Simulation summary

Q: What does DFT (LDA) give for α-NiS [P63/mmc] (+1.2% biaxial strain in the (0001) plane)?
A: The computed band gap is 0.00 eV.
Experiment gives unstrained NiS (hexagonal NiAs-type, low-temperature phase, P63/mmc) a band gap of 0.15 eV (single crystal, optical reflectivity).

Task: estimate the PBE+D3(BJ) result for monoclinic Bi4P3Cl3 [C2/m] (under biaxial strain of -1.5% in the (001) plane).
Answer: average volume per atom 24.7 Å^3/atom

Q: What does PBE+U give for monoclinic Cu2GaAlO4 [C2/m]?
A: The average volume per atom is 10.9 Å^3/atom.

Task: estimate the GFN1-xTB (tight binding) result for rhombohedral ordered Sn0.125Ge0.75Si0.125 [R3m].
Answer: DOS within ~0.2 eV of EF 0.046 states/eV per atom

Q: What does DFT-PBE give for Ti6CN5 [C2/m] (+1.5% biaxial strain in the (100) plane)?
A: The average volume per atom is 9.9 Å^3/atom.

Q: What does DFT-r2SCAN give for SiSn [C222]?
A: The ΔEf is 0.43 eV atom⁻¹.

Q: What does AM05 give for CuGaBTe4 [I-4]?
A: The ΔEf is 0.05 eV atom⁻¹.

Task: estimate the r²SCAN0 result for YScAlN3 [P3m1] (+1.5% biaxial strain in the (0001) plane).
Answer: computed direct gap Eg,dir 3.698 eV

Q: What does DFT-PBEsol give for trigonal Mg2Cd3Zn3O8 [P3m1] (uniaxial [0001] strain of +1.2%)?
A: The strain energy Es is 0.688 meV/atom and the stress along the uniaxial loading direction (positive for tension) is 1.462 GPa.

Task: estimate the DFT-PBEsol result for orthorhombic B3PAs2 [Imm2] ((100) in-plane biaxial strain of +2.4%, no out-of-plane cell relaxation).
Answer: strain energy Es 17.45 meV/atom and mean in-plane stress σ∥ (positive = tensile) 8.660 GPa

Task: estimate the DFT-PBEsol result for HfW5N6 [C2/m].
Answer: ΔEf -0.37 eV atom⁻¹

Q: What does PBE+D3(BJ) give for hexagonal SbTaP2I2 [P-6m2] (P = 2 GPa)?
A: The DOS within ~0.2 eV of EF is 0.408 states/eV per atom.